Compound	Symmetry	System	Functional	Calculated band gap [eV]	observed
scheelite-type CaMoO4	I41/a	+1% uniaxial strain along [001]	DFT-HSE06	4.9	unstrained CaMoO4 (tetragonal scheelite, I41/a): band gap 4.5 eV (single crystal, optical absorption)
Ag2Cu2Al5In3	Fmm2	-	HISS	0.0	-
La$_{2}$Zr$_{2}$O$_{7}$	C2/m, monoclinic	on the lattice of Y2Zr2O7	DFT-HSE06	5.4	-
Y$_{2}$NiSi	Amm2, orthorhombic	on the lattice of Y2IrSi	DFT-r2SCAN	0.0	-
TiIrSi$_{2}$	Pmc2$_{1}$, orthorhombic	-	DFT (LDA)	0.0	-
VFeSb	P63/mmc	+3% uniaxial strain along [1-100]	PBEsol+DMFT	0.0	-
AgAlO$_{2}$	P6$_{3}$/mmc, hexagonal	-	DFT-PBEsol	1.5	AgAlO2 (Pna21): band gap 2.95 eV (powder)
ScPtPd$_{2}$	P4/mmm, tetragonal	at 15 GPa	DFT-HSE06	0.0	-
Ni$_{4}$InSb	C2/m, monoclinic	on the lattice of Ni4AgSb	DFT-PBEsol	0.0	-
MoPt$_{2}$	Immm, orthorhombic	+1.6% biaxial strain in the (100) plane	DFT-HSE06	0.0	-
Ti$_{3}$Cu$_{4}$	I4/mmm, tetragonal	-2% biaxial strain in the (001) plane	DFT-HSE06	0.0	-
YHf2TaO8	I-4m2	-	r2SCAN+D3(BJ)	3.7	-
In3TeIS	P3m1	-	DFT-HSE06	0.0	-
In3AlP2As2	Amm2	+0.5% uniaxial strain along [001]	WC	0.4	-
Mg3SSe2	Immm	-	DFT-PBEsol	2.0	-
Mg$_{2}$PbI$_{6}$	C2/m, monoclinic	-	DFT-HSE06	3.3	-